| Compound | Symmetry | System | Method | Remark | Net magnetic moment [μB per atom] | measured |
|---|---|---|---|---|---|---|
| MoFe2B4 | Immm | (001) surface, 12.5 Å film | WC | - | 0.34 | - |
| EuMg₂Bi₂ intermetallic | P-3m1, #164 | (0001)-oriented surface, 15.3 Å thin film | r²SCAN+D4 | - | 1.40 | - |
| brucite-type H₂NiO₂ | - | sheet, layer number N = 1 | r²SCAN+rVV10 | - | 0.40 | - |
| CoFe | - | (110) film, about 10 Å thick | GGA-PBE | - | 2.23 | - |
| LiFeAs (lithium iron arsenide) | P4/nmm, #129 | (100)-oriented surface, 3.8 Å thin film | vdW-DF-C09 | - | 0.73 | - |
| Fe₂Ni₂AsP(11-20) surface | R-3m, #166 | 5.6 Å thin film | GGA-PBEsol | - | 0.48 | - |
| L10 NiFe | P4/mmm, #123 | - | LDA | - | 1.64 | Fe0.5Ni0.5 (alloy, Fm-3m): saturation moment per atom = 1.56 μB (single crystal, 300 K, disordered, volume magnetization) |
| CoO (cobalt(II) oxide) | - | (001) film, approximately 12 Å thick, with Mg on the outermost Co sites | LDA | - | 0.96 | - |
| B20 manganese monosilicide(001) surface | - | 6.7 Å thin film | GGA-PBE | - | 0.85 | - |
| bcc iron(001) surface | Im-3m, #229 | 7.1 Å thin film | r²SCAN | - | 2.86 | - |
| α-Sr₂VO₄(001) surface | I4/mmm, #139 | 12.6 Å thin film | AM05 | - | 0.11 | - |
| RhCu | P-6m2 | (11-20) surface, 5.3 Å film | GGA-PBEsol | doubtful | 0.39 | - |
| MnP (manganese phosphide) | - | (001) film, slab thickness of about 9 Å | GGA-PBE | - | 0.91 | - |
| monoclinic sodium nickel oxide(100) surface | - | 10.0 Å thin film | GGA-PBEsol | - | 0.25 | - |
| CsCl-type iron monoaluminide | - | - | GGA-PBEsol | - | 0.36 | - |
| Na₄IrO₄ (sodium iridium oxide) | I4/m, #87 | - | GGA-PBE | - | 0.33 | - |
| TiTaO₄ (titanium tantalum oxide) | Cmmm, #65 | (010)-oriented surface, 10.1 Å thin film | GGA-PBEsol | - | 0.12 | - |
| O1-cobalt dioxide | P-3m1, #164 | sheet, 3L | vdW-DF-cx | - | 0.22 | - |
| D03 Fe₃Ga | - | - | GGA-PBEsol | - | 1.48 | - |
| L12 MnZn₃(111) surface | Pm-3m, #221 | 6.6 Å thin film | GGA-PBEsol | not the ground state | 0.92 | - |
| hcp nickel(0001) surface | P6₃/mmc, #194 | 8.2 Å thin film | LDA | - | 0.62 | - |
| MnFeB2 | Pmc21 | - | GGA-PBEsol | - | 0.77 | MnFeB2 (alloy, Pnma): saturation moment per atom = 0.6816 μB (magnetometry) |
| NiAs-type chromium(II) selenide(10-10) surface | P6₃/mmc, #194 | 13.1 Å thin film | GGA-PBE | not the ground state | 1.98 | - |
| Co | Fm-3m | (001) surface, 19.3 Å film | GGA-PBEsol | - | 1.63 | - |
| Ni₃Fe intermetallic | - | (111) film, slab thickness of about 8 Å | revPBE | - | 1.22 | - |
| BiI3-type ferric chloride | - | - | r²SCAN+rVV10 | not the ground state | 1.25 | - |
| Mn₃Sn intermetallic | - | (0001) film, approximately 8 Å thick, with Ti on the outermost Mn sites | GGA-PBEsol | - | 0.46 | - |
| CoPtCu intermetallic | P3m1, #156 | (11-20)-oriented surface, 6.6 Å thin film | r²SCAN | - | 0.79 | - |
| Fe₂Co₃ intermetallic | I4/mmm, #139 | - | GGA-PBEsol | - | 2.11 | - |
| NiCu intermetallic | - | (001) film, film thickness ~8 Å, {311}-oriented with respect to the parent cubic axes, Ag in place of the outermost Cu | LDA | - | 0.12 | - |
| CoCuAl intermetallic | F-43m, #216 | (110)-oriented surface, 9.8 Å thin film | r²SCAN | doubtful: the cells may differ in a second way, such as a distortion that only some of them made, so their differences needn't come from the stated change | 0.58 | - |
| MnRhP₄ (manganese rhodium phosphide) | P2/m, #10 | (110)-oriented surface, 9.7 Å thin film | LDA | - | 0.07 | - |